Within PBE+U, Ba1 Mn3 O4 (space group No. 31) is found to have a net spin moment of 0.62 μ_B/atom.
O6 Pb1 Sr1 V2 (space group No. 107) was studied in r2SCAN+U, where its density equals 6.36 g/cm3.
Be2 C2 Th1 (space group No. 70) was studied in PBE, where its G equals 81 GPa and its modulus of elasticity equals 209 GPa.
Pb1 Po1 S3 (space group No. 62) was studied in HSE06, where its calculated bandgap energy equals 1.24 eV.
Within r2SCAN+rVV10, Ag1 Br6 Cs2 Ga1 (space group No. 166) is found to have a net spin moment of 0.00 μ_B/atom.
Cd1 Pd2 Sr1 (space group No. 62) was studied in r2SCAN, where its E_form equals -0.53 eV atom⁻¹.
Within r2SCAN+U, Ti2O3 (space group C2/c) is found to have a largest atom-resolved magnetic moment of 0.62 μB, a J_s of 0.00 T and an energy gain of the FM state over the most stable alternative spin configuration of -116.2 meV per magnetic atom.
Ta6 Zn17 (space group No. 164) was studied in r2SCAN, where its density equals 10.29 g/cm3, its energy above the convex hull of competing phases equals 74 meV per atom, its E_coh per atom equals 3.21 eV atom⁻¹ and its N(E_F) equals 0.29 per eV per atom.
Within r2SCAN+U, F6 Fe2 K1 (space group No. 123) is found to have a density of 3.45 g/cm3, an energy above the convex hull of competing phases of 31 meV per atom and a N(E_F) of 0.31 per eV per atom.
Ge1 In1 N4 P1 (space group No. 82) was studied in r2SCAN, where its calculated smallest direct gap equals 3.05 eV.
Within r2SCAN+U, LiFePdF6 (space group P-421m) is found to have a density of 4.35 g/cm3 and an energy above the convex hull of competing phases of 29 meV per atom.
Within the learned potential PET-OMATPES, at its own relaxed structure and not DFT's, Zr7Ti2Fe2Al8 (space group Amm2) is found to have a volume after relaxation with a machine learning potential of 17.90 A^3/atom, a MLIP formation energy (MLIP-relaxed structures) of -0.440 eV atom⁻¹ and a MLIP energy above competing phases (MLIP-relaxed structures) of 45 meV per atom.
Within r2SCAN, Ag1 F4 Li1 (space group No. 140) is found to have a calculated bandgap energy of 1.55 eV.
Within r2SCAN, Al2 H8 Mg1 (space group No. 12) is found to have an E_form of -0.10 eV atom⁻¹. In experiments on Al2 H8 Mg1 (P-3m1), the formation enthalpy is -70.6 kJ/mol (at 298.15 K).
Within r2SCAN, Cr2 S3 (space group No. 60) is found to have a density of 4.00 g/cm3, an energy above the convex hull of competing phases of 45 meV per atom and an E_coh per atom of 4.17 eV atom⁻¹. Experiment gives Cr2 S3 (phase not stated) a cohesive energy of 4.05 eV per atom (heats of formation). Experiment gives Cr2 S3 (rhombohedral, R-3) a density of 3.77 g/cm³.
Within r2SCAN+U, Fe1 O10 Sr9 (space group No. 12) is found to have a calculated smallest direct gap of 2.59 eV.
NiMn(SeO3)2 (space group P21/c) was studied in r2SCAN+U, where its density equals 5.21 g/cm3.
cuprostibite (Cu2Sb) was studied in r2SCAN, where its G equals 40 GPa and its modulus of elasticity equals 107 GPa. In the lab, it shows a Young's modulus of 101 GPa (intermetallic grain in 70Bi-20Sb-10Cu solder, nanoindentation).
ThSnOS2 (space group Cmcm) was studied in r2SCAN+rVV10, where its V/N equals 20.1 A^3/atom.
Ag2NiF8 (space group P-1) was studied in r2SCAN+U, where its E_form equals -1.49 eV atom⁻¹.
Te1 Ti3 (space group No. 223) was studied in PBE, where its density equals 6.41 g/cm3, its energy above the convex hull of competing phases equals 55 meV per atom, its E_coh per atom equals 4.90 eV atom⁻¹ and its N(E_F) equals 1.55 per eV per atom.
Within r2SCAN, Ga2 Mn6 Sn4 Tm1 (space group No. 191) (remark: 4f moments left out) is found to have a largest atom-resolved magnetic moment of 3.55 μB, a J_s of 0.00 T, a magnitude of the spin polarisation P at the Fermi energy of 0.0 % and an energy gain of the FM state over the most stable alternative spin configuration of -4 meV per magnetic atom.
Within r2SCAN+rVV10, MnWCl7 (space group P1) is found to have a net spin moment of 0.00 μ_B/atom.
Within r2SCANh, Nd1 O4 V1 (space group No. 141) (element: Li) is found to have an average Li intercalation voltage of 1.52 V and a theoretical specific capacity for lithium insertion of 101 mAh/g.